First-principles data

LDA gives Y₆Al₂O (yttrium aluminum oxide) (Fm-3m) a calculated VBM–CBM gap of 0.00 eV.
HSE06 gives the (10-10) surface of GaAl2P3 (P31m) (11.6 Å film) a calculated VBM–CBM gap of 2.43 eV.
HSE06 gives a (010) slab of K₂CaSn₂S₄ (potassium calcium tin sulfide) (C2/m) (8.1 Å film) a calculated VBM–CBM gap of 1.93 eV.
optB88-vdW predicts that InHBr (C2/m) has a calculated VBM–CBM gap of 1.89 eV.
HISS gives an atomically thin sheet of InSb₃S₂Te₄ (P1) (2 layers) a calculated VBM–CBM gap of 0.87 eV.
rMS-RPBEl gives a (11-20) slab of MgYCuP₂ (magnesium yttrium copper phosphide) (P3m1) (16.0 Å film) a calculated VBM–CBM gap of 0.69 eV.
r²SCAN+rVV10 predicts that the (001) surface of NaMoF6 (Fm-3m) (8.4 Å film) has a calculated VBM–CBM gap of 0.56 eV.
HSEsol gives a (010) slab of Ag₂In₅Sn intermetallic (Cm) (4.8 Å film) a calculated VBM–CBM gap of 0.00 eV.
r²SCAN+SOC gives the (101) surface of KRh2P2 (I4/mmm) (11.1 Å film) a calculated VBM–CBM gap of 0.00 eV.
HSEsol gives an atomically thin sheet of HfSn₂S₃Se₃ (R3) (1 layer) a calculated VBM–CBM gap of 1.15 eV.
HSE06 gives La₄Hf₃O₁₂ (lanthanum hafnium oxide) (R-3) a calculated VBM–CBM gap of 5.98 eV.
HSE06 gives Ti₃Rh intermetallic (Cmcm) a calculated VBM–CBM gap of 0.00 eV.
PBEsol gives Fe₆Co₅NiPt₂ intermetallic (Amm2) a calculated VBM–CBM gap of 0.00 eV.
r²SCAN+SOC gives a (001) slab of Ta₅Mo₂ intermetallic (C2/m) (14.3 Å film) a calculated VBM–CBM gap of 0.00 eV.
r²SCAN+SOC predicts that Ag₃Ga₂ intermetallic (R-3) has a calculated VBM–CBM gap of 0.00 eV.
r²SCAN+rVV10+SOC gives Hf2SnSSe5 (Cm) a calculated VBM–CBM gap of 0.28 eV.
HSE06 gives ZrMoWO8 (Cm) a calculated VBM–CBM gap of 4.17 eV.
HSE06 gives a (100) slab of Ba₂CuO₃ (barium copper oxide) (Immm) (3.8 Å film) a calculated VBM–CBM gap of 0.00 eV.
HISS predicts that the (110) surface of TaIrZn2 (F-43m) (10.9 Å film) has a calculated VBM–CBM gap of 0.00 eV.
HSE06 predicts that the RbSnCl₂I(110) surface (P-1) (18.4 Å film) has a calculated VBM–CBM gap of 3.44 eV.
HSE06 gives FeNi₆ intermetallic (R-3) a calculated VBM–CBM gap of 0.00 eV.
HSE12s predicts that Ti2ZnAl3 (P2/m) has a calculated VBM–CBM gap of 0.00 eV.
mBEEF predicts that Nb₃B₂ (niobium boride) (P4/mbm) has a calculated VBM–CBM gap of 0.00 eV. In the lab, it shows a band gap of 0 eV (metallic, no gap).
BEEF-vdW predicts that Ta3W2C5 (Immm) has a calculated VBM–CBM gap of 0.00 eV.
HSE06 gives a (110) film of Sr3Zn2Sn4 (about 9 Å thick (on the ordered crystal's own axes), with Pb for the outermost Sn) a calculated VBM–CBM gap of 0.00 eV.
HSE12 predicts that a (110) slab of Ni₄ZnAl₃ intermetallic (P4/mmm) (10.1 Å film) has a calculated VBM–CBM gap of 0.00 eV.
PBEsol+SOC gives a (110) slab of BaYPt₂ intermetallic (P4/mmm) (5.0 Å film) a calculated VBM–CBM gap of 0.00 eV.
HSE06 gives a (100) slab of Ag₂In₂Sn intermetallic (P4/mbm) (8.2 Å film) a calculated VBM–CBM gap of 0.00 eV.
HISS gives an atomically thin sheet of orthorhombic SiP₂ (Pnma) (1 layer) a calculated VBM–CBM gap of 2.58 eV. As measured, bulk SiP2 (Pnma) has an optical gap of 2.06 eV (5.5 K, A-exciton photoluminescence).
r²SCAN gives Nb₂TiVO₈ (niobium titanium vanadium oxide) (Imm2) a calculated VBM–CBM gap of 0.00 eV.
HSE06 gives cherepanovite (RhAs) a calculated VBM–CBM gap of 0.00 eV. In the lab, RhAs (Pnma) shows a band gap of 0 eV (B31, a metal, no gap).
r²SCAN predicts that a (101) slab of ZrNb₄Mn₅ intermetallic (P4/mmm) (11.9 Å film) has a calculated VBM–CBM gap of 0.00 eV.